formula; symmetry; case; functional; calculated minimum direct energy gap [eV]; lab value
Ca2O6SnZr; I4/m, tetragonal; -; GGA-PBEsol; 4.309; -
MoTe2; -; sheet; AM05; 1.129; -
Li2S4SnSr; I-42m, tetragonal; -1.2% uniaxial strain along [100]; GW (G₀W₀@PBE); 3.945; unstrained Li2S4SnSr (tetragonal, I-42m): band gap 3.1 eV
BiIn2LaO6; P-3m1, trigonal; -; HSEsol; 3.604; -
K3Nb2O9Ta; P4mm, tetragonal; +2% uniaxial strain along [110]; HSE06@PBE; 4.066; -
α-ZrNCl; Pmmn; -; rVV10; 1.851; ZrNCl (R-3m): smallest direct gap 3.4 eV (at an unstated temperature, by optical absorption)
MoSTe; R3m, rhombohedral; -; HSEsol; 1.821; -
Ba2O6TiZr; P4mm, tetragonal; -2% biaxial strain in the (110) plane; HSEsol; 4.027; -
cubic BaO3Zr; Pm-3m, cubic; +2.4% biaxial strain in the (110) plane; PBE0@PBE; 5.649; unstrained BaO3Zr (cubic perovskite, Pm-3m): smallest direct gap 4.89 eV (UV-visible transmittance)
InGa3SeS3; P3m1; -3% uniaxial strain along [0001]; LDA (VWN); 0.643; -
CdF3Li; Pm-3m, cubic; -; r²SCAN; 2.897; -
HfNF; F-43m; -; vdW-DF-C09; 4.115; -